Crystal	Space group	Case	experiment	Theory	Remark	Result
Ba2WInO6	Fm-3m	Cs_Ba, sublattice concentration 1/8	-	HSE	doubtful: the cells may be in different spin or electronic states, so their differences needn't come from the stated change	DOS near E_F (about ±0.4 eV) 0.387 states/eV per atom
Ga4NAs3	Amm2	Zn_Ga (next to 2 N), sublattice concentration 1/16	-	r²SCAN	-	DOS near E_F (about ±0.4 eV) 0.159 states/eV per atom
Mg2Zr3Pd3	P6_3/mcm	neutral v_Pd, simulation box of 32 atoms	-	r²SCAN	-	DOS near E_F (about ±0.4 eV) 0.776 states/eV per atom
Fe2GaAl	P4/mmm	-	-	GGA-PBEsol	-	DOS near E_F (about ±0.4 eV) 1.077 states/eV per atom; spin polarization near E_F -56.35 %; largest single-site spin moment (m_max) 0.698 μB
Hf2Zr5TaN8	P1	O_N (site 8 of 8), sublattice concentration 1/16	-	GGA-PBEsol	-	DOS near E_F (about ±0.4 eV) 0.285 states/eV per atom
MgCuIn4	I4/mcm	Li substituting for Mg, 1 in 4	-	HSE03	doubtful	DOS near E_F (about ±0.4 eV) 0.298 states/eV per atom
HfWSi	Pnma	Sc substituting for Hf, 1 in 8	-	LDA	-	DOS near E_F (about ±0.4 eV) 0.375 states/eV per atom
TiPt3Se8	P-3m1	neutral Ti_Pt (site 2 of 2), simulation box of 36 atoms	-	HSE06+D3(BJ)	-	DOS near E_F (about ±0.4 eV) 0.146 states/eV per atom
Ag4Zn3	P6/mmm	Au substituting for Ag (14-fold site), 25% Au	-	TM	doubtful: the cells may differ in a second way, such as a distortion that only some of them made, so their differences needn't come from the stated change	DOS near E_F (about ±0.4 eV) 0.313 states/eV per atom
ordered SnSi2.5Ge2.5C	P1	-	-	HSE	-	DOS near E_F (about ±0.4 eV) 0.086 states/eV per atom
Cu3Ge	P63/mmc	-	-	HSE	-	DOS near E_F (about ±0.4 eV) 0.222 states/eV per atom
SnSi5CGe5	Cm	neutral Ge_Si (site 5 of 5), simulation box of 36 atoms	-	GGA-PBEsol	doubtful: it relaxed to a cell whose proportions differ from the given one's by over 8%	DOS near E_F (about ±0.4 eV) 0.105 states/eV per atom
V4AuC3	P6_3/mmc	-	-	v2-sregTM	-	DOS near E_F (about ±0.4 eV) 0.578 states/eV per atom
SrNiGa3	I4mm	-	-	r²SCAN	-	DOS near E_F (about ±0.4 eV) 0.472 states/eV per atom
Au7CuSn8	P-3m1	neutral Au_Sn (site 3 of 4), simulation box of 48 atoms	-	SG4	-	DOS near E_F (about ±0.4 eV) 0.347 states/eV per atom
MoReS3Te	Pm	Bi_Mo (3-fold site), sublattice concentration 1/4	-	vdW-DF-C09	-	DOS near E_F (about ±0.4 eV) 0.404 states/eV per atom
La6In2CO	Fm-3m	Zn substituting for In, 1 in 8	-	r2SCAN+rVV10	-	DOS near E_F (about ±0.4 eV) 0.555 states/eV per atom
MnMo5Ru2C4N4	P-3m1	distant pair	-	GGA-PBEsol	-	DOS near E_F (about ±0.4 eV) 0.564 states/eV per atom
hcp Fe	-	-	-	LDA	-	DOS near E_F (about ±0.4 eV) 1.294 states/eV per atom
CoTaNbSe6	Cm	-	-	rev-vdW-DF2	-	DOS near E_F (about ±0.4 eV) 0.676 states/eV per atom
Zr4Mo4CN7	Pm	neutral v_Zr (site 2 of 4), simulation box of 32 atoms	-	r²SCAN	-	DOS near E_F (about ±0.4 eV) 0.330 states/eV per atom
Co5Ag3	P3m1	Zn_Co (site 5 of 5), 20% Zn-doped	-	LDA	-	DOS near E_F (about ±0.4 eV) 0.808 states/eV per atom; spin polarization near E_F -55.81 %; total spin magnetic moment of the cell 6.666 μB; largest single-site spin moment (m_max) 1.731 μB
Ba4ZnIn2	I4/mmm	-	-	optB88-vdW	-	DOS near E_F (about ±0.4 eV) 0.922 states/eV per atom
MnFe2Pt	I4/mmm	Ni substituting for Fe, 1 in 18	-	r²SCAN	not the ground state	DOS near E_F (about ±0.4 eV) 0.699 states/eV per atom; spin polarization near E_F -48.93 %; total spin magnetic moment of the cell 87.22 μB; largest single-site spin moment (m_max) 3.748 μB
cubic TiAl3	-	-	-	TM	-	DOS near E_F (about ±0.4 eV) 0.532 states/eV per atom
Hf6C5O	C2/m	neutral v_Hf (site 1 of 2), simulation box of 36 atoms	-	HSE	-	DOS near E_F (about ±0.4 eV) 0.103 states/eV per atom
V5S8	C2/m	-	ordered moment 1.5 μB (for V, neutron diffraction)	optB86b-vdW	-	DOS near E_F (about ±0.4 eV) 0.673 states/eV per atom; spin polarization near E_F 18.30 %; largest single-site spin moment (m_max) 1.436 μB
SrFe2PAs	I4mm	Pb_As, sublattice concentration 1/5	-	GGA-PBEsol	-	DOS near E_F (about ±0.4 eV) 0.704 states/eV per atom
WTiMo2S8	Pmm2	-	-	rVV10	-	DOS near E_F (about ±0.4 eV) 0.330 states/eV per atom
Fe5Ge3	P6_3/mcm	Al_Ge, sublattice concentration 1/12	-	HSEsol	doubtful: the cell isn't fully relaxed	DOS near E_F (about ±0.4 eV) 0.299 states/eV per atom; spin polarization near E_F -18.58 %; total spin magnetic moment of the cell 52.81 μB; largest single-site spin moment (m_max) 3.159 μB
CoPdCuSn	P3m1	Ni_Co, sublattice concentration 1/9	-	GGA-PBEsol	-	DOS near E_F (about ±0.4 eV) 0.945 states/eV per atom
TmPd2Sn	Fm-3m	-	-	vdW-DF2	-	DOS near E_F (about ±0.4 eV) 1.576 states/eV per atom; spin polarization near E_F -70.26 %; largest single-site spin moment (m_max) 1.423 μB